Calculated properties

Task: estimate the r2SCAN meta-GGA result for the neutral point defect Va_Pt (site 2 of 3) in tetragonal Pt4La2GeSi3 (P-4m2) (30 atoms per supercell).
Answer: avg. 1NN radial relaxation around the defect (+ outward, − inward) 0.078 angstrom and largest displacement of a host atom 0.197 angstrom

Q: What does HSE06 hybrid DFT give for the point defect Pb_Cd in rhombohedral CdCN2 (R-3m) (1-in-13 replacement)?
A: The calculated largest gap near EF is 3.772 eV and the calculated HOMO-LUMO gap is 3.772 eV.

Q: What does GGA-PBEsol give for a slab cut parallel to the (001) plane of ZnRhMg (roughly 14 angstroms thick, using the ordered phase's crystallographic axes, outermost magnesium atoms replaced by cadmium)?
A: The electronic DOS in a window of about ±0.2 eV centered on the Fermi energy is 0.459 states/eV per atom.

Task: estimate the GGA-PBEsol result for Sb substituting for Se (site 5 of 6) in a sheet of Pt2SSe3 (16.7% Sb).
Answer: electronic DOS in a window of about ±0.4 eV centered on the Fermi energy 0.429 states/eV per atom

Q: What does HSEsol give for tetragonal InNi2Np2 (100) (P4/mbm) (film thickness 7.0 Å) (remark: not the ground state)?
A: The electronic DOS in a window of about ±0.2 eV centered on the Fermi energy is 0.497 states/eV per atom, the spin polarization around the Fermi energy is -2.09 % and the largest single-site spin moment (m_max) is 3.665 μ_B.

Q: What does GGA-PBEsol give for the neutral point defect Va_Al (site 3 of 3) in orthorhombic Al5ZnSc6 (Cmmm) (36-site supercell, all Δμ = 0 relative to the elemental phases)?
A: The E_f is 1.84 eV.

Task: estimate the mBJ result for tetragonal TiPbO3 (P4mm).
Answer: threshold energy for strong absorption (10 per micrometer) 3.940 eV, R at 589 nm 16.24 %, index of refraction n for 589 nm light 2.350, imaginary refractive index (589 nm) 0.000, index of refraction n for 193 nm light 2.650 and imaginary refractive index (193 nm) 1.337
Experiment gives it a refractive index of 2.668 (ceramic, at 633 nm, 300 K, ellipsometry).

Q: What does mBEEF give for a two-dimensional structure of monoclinic GaInS2 (Cm) (3-layer slab) (remark: doubtful)?
A: The E_vac − E_VBM is 5.80 eV.

Q: What does DFT-LDA give for the (10-10) surface of AuIn (P63/mmc) (7.4 Å film) (remark: doubtful)?
A: The electronic DOS in a window of about ±0.2 eV centered on the Fermi energy is 0.485 states/eV per atom.

Task: estimate the r2SCAN+D3(BJ) result for monoclinic Zn2Sn3CdO6 (Pm).
Answer: calculated largest gap near EF 0.366 eV and calculated HOMO-LUMO gap 0.366 eV

Q: What does HSE06 hybrid DFT give for NiSe (P-3m1) (remark: doubtful: it includes the strain energy of another functional's geometry)?
A: The formation energy per atom is -0.19 eV/atom.
As measured, NiSe (phase not stated) has a formation enthalpy of -14.7 kcal/mol (precipitated).

Task: estimate the r2SCAN meta-GGA result for rhombohedral Ga2Ir2Ta2Zr (R-3m).
Answer: calculated VBM–CBM gap 0.00 eV

Q: What does PET-OMat-S (machine-learned potential) give for the (110) surface of Au2AgZn (P4/mmm) (6.3 Å film)?
A: The surface energy γ is 0.81 J/m².

Task: estimate the rev-vdW-DF2 result for cubic IrTi3 (110) (Fm-3m) (film thickness 11.0 Å).
Answer: workfunction 4.39 eV

Task: estimate the GGA-PBEsol result for tetragonal IrFeLaSi2 (100) (I-4m2) (film thickness 12.2 Å).
Answer: workfunction 4.03 eV

Task: estimate the vdW-DF2 result for the point defect Si_Sn in rhombohedral SnSrO3 (R-3c) (1-in-8 replacement).
Answer: energy of substitution -1.76 eV

Task: estimate the r2SCAN meta-GGA result for Br substituting for S in TaNb4Se2S2 (C2/m) (1 in 6).
Answer: electronic DOS in a window of about ±0.4 eV centered on the Fermi energy 0.505 states/eV per atom

Q: What does r2SCAN+rVV10 give for Rh2O3(II)-type Fe2O3 (Pbcn)?
A: The largest single-site spin moment (m_max) is 4.075 μ_B.
When Fe2O3 (α, corundum, R-3c) is measured, the ordered moment is 5 μB (for Fe).

Q: What does r2SCAN meta-GGA give for orthorhombic Al2GeO5 (001) (Cmcm) (film thickness 14.2 Å)?
A: The surface energy γ is 1.67 J/m².

Q: What does HSE06 hybrid DFT give for rhombohedral Zn3Rh4Mg (11-20) (R-3m) (film thickness 10.6 Å)?
A: The workfunction is 4.65 eV.

Q: What does PBEsol+DMFT give for triclinic Cu6Pt7NiCo2 (P1)?
A: The calculated VBM–CBM gap is 0.00 eV.

Task: estimate the vdW-DF-cx result for monoclinic Al5P2As3 (100) (C2) (film thickness 17.7 Å).
Answer: E_vac − E_VBM 5.09 eV

Q: What does r2SCAN+rVV10 give for the point defect Si_Ru in L12 Ru3Nb (Pm-3m) (1-in-24 replacement)?
A: The electronic DOS in a window of about ±0.4 eV centered on the Fermi energy is 0.971 states/eV per atom.

Task: estimate the rVV10 result for the neutral point defect Va_In (site 3 of 6) in trigonal Ga2In6Te3Se5 (P3m1) (48 atoms per supercell) (remark: doubtful: the moment doesn't fit the electron count, so bands are partly filled on this k-mesh).
Answer: total magnetization of the cell 0.514 μ_B and largest single-site spin moment (m_max) 0.038 μ_B

Q: What does HSE06 hybrid DFT give for hexagonal HfPo (11-20) (P63/mmc) (film thickness 9.3 Å)?
A: The calculated VBM–CBM gap is 0.00 eV.

Task: estimate the r2SCAN meta-GGA result for Ru substituting for Ir in TaIr2Cu (I4/mmm) (1 in 16).
Answer: a-axis lattice constant 4.010 angstrom, c lattice constant 7.182 angstrom, mean dopant-site bond length (CN = 12) 2.734 angstrom and volumetric strain based on volume per atom -0.098 %

Task: estimate the r2SCAN meta-GGA result for the neutral point defect Zn_Cr in tetragonal ZnAgCr4S8 (I-4m2) (28 atoms per supercell).
Answer: electronic DOS in a window of about ±0.4 eV centered on the Fermi energy 0.349 states/eV per atom, spin polarization around the Fermi energy 67.55 %, total magnetization of the cell 18.11 μ_B and largest single-site spin moment (m_max) 2.965 μ_B

Task: estimate the r2SCAN meta-GGA result for the neutral point defect Va_P in InP (supercell of 32 atoms, under indium-rich conditions).
Answer: E_f 2.43 eV

Task: estimate the HSE06 hybrid DFT result for InAl4As3Sb2 (Cm).
Answer: calculated VBM–CBM gap 1.74 eV

Q: What does r2SCAN+D3(BJ) give for monoclinic Mo2ZrO8 (C2/m)?
A: The atomic volume is 14.5 Å³/atom.
Experiment gives Mo2ZrO8 (C2/c) a volume of 13.00 Å³/atom (diffraction).

Q: What does GGA-PBEsol give for cubic AlLiKCsH6 (F-43m)?
A: The density ρ is 2.695 g/cc, the average nearest-neighbor distance is 2.054 angstrom, the a-axis lattice constant is 8.054 angstrom, the average distance d_avg from K to the 12 nearest atoms is 2.855 angstrom and the average distance d_avg from Cs to the 12 nearest atoms is 2.855 angstrom.

Q: What does r2SCAN meta-GGA give for the point defect Sb_Si in trigonal Al5Si (P31m) (1-in-12 replacement)?
A: The electronic DOS in a window of about ±0.4 eV centered on the Fermi energy is 0.403 states/eV per atom.